With HSE06, we obtain for Ge3TeSe2 (P3m1) (temperature: 300) a lattice thermal conductivity in its best direction at 300 K by the Boltzmann equation in HSE06 of 2.49 W/(m K), a mean lattice thermal conductivity with one isotope of each element at 300 K by the Boltzmann equation in HSE06 of 2.06 W/(m K), a share of the heat-carrying phonons' scattering that is by four-phonon collisions at 300 K by the Boltzmann equation in HSE06 of 9.2 %, a free path beyond which half of the heat is carried at 300 K by the Boltzmann equation in HSE06 of 8.1 nm, a lattice thermal conductivity along a at 300 K by the Boltzmann equation in HSE06 of 2.49 W/(m K) and a lattice thermal conductivity along b at 300 K by the Boltzmann equation in HSE06 of 2.49 W/(m K). Calculations on KNi2CoO6 (C2/c) with r²SCAN+U yield a shear modulus of 40 GPa and a Young's modulus of 103 GPa. With HSE06, we obtain for TiGeO<sub>4</sub> (I-4m2, No. 119) a formation energy of -2.4 eV per atom. With r²SCAN with the coupling to phonons, we obtain for Na<sub>2</sub>Mg<sub>2</sub>N (R-3m, No. 166) a Sommerfeld coefficient γ in r2SCAN of 4.14 mJ/(mol K²). With r²SCAN, we obtain for L10-ordered MnGa a formation energy of -0.2 eV per atom. With r²SCAN, we obtain for Mg<sub>3</sub>Zn<sub>3</sub>Mn<sub>2</sub>Mo<sub>7</sub>ON<sub>14</sub> (P3m1, No. 156) a bulk modulus of 261 GPa. Calculations on TeSeO<sub>4</sub> (Pmc2<sub>1</sub>, No. 26) with r²SCAN+rVV10 yield a volume of 14 Å³ per atom. In experiments on TeSeO4 (P1), the volume is 15.14 Å³/atom (diffraction). With r²SCAN, we obtain for CaMg<sub>5</sub>Ta<sub>2</sub>O<sub>2</sub>N<sub>6</sub> (P4bm, No. 100) a net magnetic moment of 0.0 μB per atom. Calculations on Ba<sub>6</sub>Sn<sub>2</sub>NH (Fm-3m, No. 225) with r²SCAN yield a density of 5.24 g/cm³, an energy above competing phases of -39 meV/atom, a cohesive energy of 3.36 eV/atom and a states at Fermi level of 0.02 per eV per atom. With r²SCAN, we obtain for Hf3Ru3SiAs2 (P-62m) a volume of 16 Å³ per atom. With r²SCAN, we obtain for LaMg<sub>5</sub>Sb<sub>9</sub>Se<sub>9</sub>S<sub>11</sub> (Cm, No. 8) a shear modulus of 9 GPa and a Young's modulus of 23 GPa. Calculations on ScCuZnP<sub>2</sub> (P3m1, No. 156) (temperature: 300) with Boltzmann equation in r²SCAN (remark: without scattering by electrons) yield a mean lattice thermal conductivity in r2SCAN at 300 K of 4.6 W/(m K), a lattice thermal conductivity in its worst direction at 300 K by the Boltzmann equation in r2SCAN of 3.08 W/(m K) and a ratio of the best direction's lattice thermal conductivity to the worst's at 300 K by the Boltzmann equation in r2SCAN of 1.74.